{"compound": "Ge5Si9", "space_group": "C2", "system": "neutral Si vacancy (site 2 of 5), 28-atom cell, Si-rich", "method": "SevenNet-0 (machine-learned potential)", "formation energy [eV]": 1.89}
{"compound": "SrSnP (100)", "space_group": "No. 129", "system": "d_slab = 4.3 Å", "method": "PW91", "work function φ [eV]": 3.12}
{"compound": "InGaAs2 (11-20)", "space_group": "No. 156", "system": "d_slab = 6.2 Å", "method": "BLYP", "remark": "doubtful: it includes the strain energy of another functional's geometry", "surface energy per unit area [J m-2]": 0.29}
{"compound": "HfCoNiSi2 (100)", "space_group": "No. 119", "system": "d_slab = 5.6 Å", "method": "PBE", "mean density of states in a window of roughly ±0.2 eV centred on E_F [states/eV per atom]": 0.959, "spin polarisation in the vicinity of the Fermi level [%]": -3.98, "maximum local spin moment [Bohr magnetons]": 0.186}
{"compound": "LaY3Ge2I4", "space_group": "No. 6", "method": "PBE+D3(BJ)", "heat of formation [eV/atom]": -1.45}
{"compound": "Ca2Si2As3Br3 (010)", "space_group": "No. 8", "system": "d_slab = 6.2 Å", "method": "PBEsol", "VBM depth below vacuum [eV]": 5.33}
{"compound": "Al3InSbAs3", "space_group": "No. 160", "method": "PBE", "mean atomic volume [Å³/atom]": 26.5}
{"compound": "MgCd5O6", "space_group": "No. 8", "method": "PBE", "heat of formation [eV/atom]": -1.26}
{"compound": "zinc blende magnesium oxide", "method": "PBE0@PBE", "calculated E_gap [eV]": 5.93, "observed": "MgO (rock salt, Fm-3m): band gap = 7.7 eV"}
{"compound": "SrLi4CTe", "space_group": "R3m", "system": "(11-20) surface, 8.5 Å film", "method": "PBEsol", "remark": "doubtful: the cells may differ in a second way, such as a distortion that only some of them made, so their differences needn't come from the stated change", "work function φ [eV]": 2.76}
{"compound": "Hg4STe3", "space_group": "No. 121", "system": "point defect I_S, site fraction 1/4", "method": "r2SCAN", "remark": "doubtful", "ΔE_sub [eV]": -0.07}
{"compound": "ZnWO4 (zinc tungstate)", "space_group": "No. 13", "system": "(001) surface, d_slab = 10.0 Å", "method": "HSE06@PBE", "VBM depth below vacuum [eV]": 9.02}
{"compound": "CuPt-type InAlP2 (11-20)", "system": "d_slab = 10.0 Å", "method": "PBEsol", "electron affinity χ [eV]": 4.46}
{"compound": "Hf5CN4", "space_group": "No. 71", "system": "neutral point defect V_N (site 2 of 2), cell size N_atoms = 30", "method": "PBEsol", "average outward relaxation of the first-neighbor shell around the defect [Å]": 0.048, "greatest distance moved by any host atom [Å]": 0.061}
{"compound": "KBiO3 (potassium bismuthate)", "space_group": "No. 167", "system": "(11-20) surface, d_slab = 6.0 Å", "method": "PBE", "surface energy per unit area [J m-2]": 0.47}
{"compound": "LaRhSn", "space_group": "P-62m", "method": "PBEsol", "lattice parameter along the a axis [Å]": 7.410, "length of lattice vector c [Å]": 4.211, "density ρ [g/cm^3]": 8.967, "mean NN distance [Å]": 2.892, "average distance between Sn and its 12 nearest neighbours [Å]": 3.149, "observed": "a = 7.487, c = 4.222 Å (powder X-ray diffraction)"}